Calculated properties

* TiSnS2Se2 in P3m1, no. 156, V_Se⁰ (next to 3 Ti), supercell of 24 atoms: B3LYP theoretical HOMO-LUMO energy gap ΔEHL 0.000 eV, net magnetic moment of the simulation cell (spin only) 2 μB, maximum atom-resolved spin moment 0.613 μB
* ScTlS2 (11-20) in P6_3/mmc, no. 194, 5.7 Å thick film: DFT (PBE) theoretical electronic band gap 1.44 eV; vs measured: bulk ScTlS2 (P63/mmc): band gap = 1.51 eV (optical)
* Sn2GeS2Se4 in Cm, no. 8: PET-MAD-S 1.6+D3(BJ) (machine-learned potential) ΔHf -0.38 eV atom⁻¹
* Zn2SSe in R3m, no. 160, S_Se⁰, supercell of 28 atoms: DFT (PBEsol) average nearest-neighbor outward relaxation at the defect site -0.088 angstrom, maximum displacement of a host atom from its unrelaxed position 0.089 angstrom
* GeSn2N4 in Pm, no. 6, C_N (site 8 of 8), sublattice concentration 1/16: DFT (PBE) lattice constant a 8.629 angstrom, unit-cell edge length b 3.363 angstrom, cell length c 8.769 angstrom, mean distance between the dopant and its 3 nearest neighbours 2.075 angstrom, relative change in volume per atom 2.123 %
* CdI2-type VTe2, free-standing 2D crystal, 1-layer-thick film: vdW-DF-C09 net spin moment 0.32 μ_B/atom
* TlYS2 (11-20) in R-3m, no. 166, 5.9 Å thick film: WC ionisation energy 4.27 eV
* LaCoSi in P4/nmm, neutral H interstitial, 24-atom cell, from the pure elements: DFT (PBEsol) formation energy E_f -0.59 eV